Computed values

Formula  Space group  System  Method  Remark  Result  experiment
Al2SSe2  Imm2  (0 1 0)-oriented surface, film thickness 11.3 Å  SCAN  -  E_vac − E_CBM 3.70 eV  -
Ba3Fe2PbO9  P-3m1  neutral Pb_Fe, 30-site supercell, all Δμ = 0 relative to the elemental phases  GGA-PBEsol  -  ΔE_f 1.78 eV  -
Mg2SnSiN4  P2221  neutral Sn vacancy, 32-atom cell  GGA-PBEsol  doubtful: two programs disagree under PBEsol  net spin magnetization integrated over the cell 4 μB  -
CdZn4SSe4  I-4m2  -  r²SCAN  -  formation enthalpy -0.84 eV atom⁻¹  -
Hf2SSe3  -  Te_Se (site 1 of 3) in a sheet, 1 out of 18  LDA  -  calculated largest spacing between adjacent energy levels near the Fermi level 0.517 eV; calculated highest occupied to lowest unoccupied eigenvalue gap 0.517 eV  -
HfTi3C3N  R3m  -  r²SCAN  -  average DOS within approximately ±0.4 eV of the Fermi level 0.180 states/eV per atom  -
copper(II) metasilicate  P21/m  Re_Cu, 1 out of 6  rev-vdW-DF2  not the ground state  substitution energy E_sub 1.97 eV  -
Sc5IrNi4  P4/mmm  (1 1 0)-oriented surface, film thickness 8.8 Å  r²SCAN+rVV10  -  average DOS within approximately ±0.2 eV of the Fermi level 0.521 states/eV per atom  -
HfNbPtS6  P3m1  neutral V_S (site 3 of 6), 36-site supercell, all Δμ = 0 relative to the elemental phases  r²SCAN+D3(BJ)  -  ΔE_f 2.38 eV  -
Sc5ZrRh6  Cmmm  -  PET-OMAD-S (machine-learned potential)  -  bulk modulus B 144 GPa  -
CaAlSi  I41md  -  HSE12  -  average DOS within approximately ±0.4 eV of the Fermi level 0.259 states/eV per atom  -
K3Ta2FeO9  P-3m1  neutral V_K (site 2 of 2), periodic cell with 30 atoms  r²SCAN  doubtful  calculated highest occupied to lowest unoccupied eigenvalue gap 0.000 eV  -
potassium cyanide  Cc  (0 1 0)-oriented surface, film thickness 4.4 Å  r²SCAN  -  VBM depth below vacuum 6.87 eV  -
CeZn2Al2  I4/mmm  -  r²SCAN  -  total magnetic moment per atom 0.20 μB/atom  -
Ti2WCu  P4/mmm  (1 1 0)-oriented surface, film thickness 4.5 Å  r²SCAN  -  specific surface energy 2.22 J/m²  -
CaYS2  R-3m  Ta_Ca, 1 out of 7  r²SCAN  -  a-axis lattice constant 3.925 Å; c lattice constant 19.22 Å; ⟨d⟩ from the doped site to its 6 NNs 2.722 Å; relative variation of the volume per atom -2.297 %  -
Pb7S5Se2  C2/m  Sn substituting for Pb (site 4 of 4), 1 in 21  HSE  -  substitution energy E_sub 0.47 eV  -
Cd2SSe  Pmm2  Cl_S (site 2 of 2), 1 out of 6  r²SCAN  -  substitution energy E_sub 0.65 eV  -
LaRhGa3  I4mm  (100) surface, 8.6 Å film  HSE  -  average DOS within approximately ±0.2 eV of the Fermi level 0.430 states/eV per atom  -
Sr2LaF8  Immm  (0 0 1)-oriented surface, film thickness 6.1 Å  r²SCAN  -  calculated electronic band gap 0.00 eV  -
Ga4SeS3  Cm  -  rVV10  -  volume 23.2 Å3/atom  -
Ga5N2P2Sb  R3m  -  GGA-PBEsol  -  formation enthalpy -0.08 eV atom⁻¹  -
6R-tantalum(IV) selenide  -  I_Se (site 3 of 4), 1 out of 16  rVV10  -  substitution energy E_sub -0.06 eV  -
Mo2CoNi  P4/mmm  neutral Co_Ni, periodic cell with 32 atoms  PBEsol+DMFT  -  largest persistent d-electron local moment in the paramagnet 0.381 μB; maximum instantaneous local moment of a d shell 1.759 μB  -
ZrNbV4  F-43m  Ti_Zr, 1 out of 4  LAK  -  average DOS within approximately ±0.4 eV of the Fermi level 1.616 states/eV per atom  -
Hf3Zr2TaN6  P3m1  S substituting for N (site 5 of 6), 1 in 24  HSE  -  average DOS within approximately ±0.4 eV of the Fermi level 0.218 states/eV per atom  -
NiAu2Zn  P4mm  (1 1 0)-oriented surface, film thickness 6.0 Å  r²SCAN  -  mean nearest-neighbour (NN) spacing 2.520 Å; distance between the top and bottom atomic planes of the slab 4.266 Å; shortest interatomic distance 2.346 Å  -
TiMoTaC3  C2/m  (010) surface, 9.3 Å film  r²SCAN  -  mean nearest-neighbour (NN) spacing 2.098 Å; distance between the top and bottom atomic planes of the slab 7.775 Å; shortest interatomic distance 2.040 Å  -
ZrTi3Ru2  P4/mmm  -  r²SCAN  -  average DOS within approximately ±0.4 eV of the Fermi level 0.713 states/eV per atom  -
Sc2ZnAl3  P63/mmc  -  MACE-MPA-0 (machine-learned potential)  -  lowest zone-center optical phonon frequency (negative if imaginary) 92.40 cm-1  -
NbNi2Al  P4/mmm  (1 1 0)-oriented surface, film thickness 9.8 Å  optB88-vdW  -  calculated electronic band gap 0.00 eV  bulk NbNi2Al (Fm-3m): band gap 0 eV (a metal, no gap)
CoPt4Ni  P4/mmm  (110) surface, 7.7 Å film  PET-OMat-S (machine-learned potential)  -  specific surface energy 2.13 J/m²  -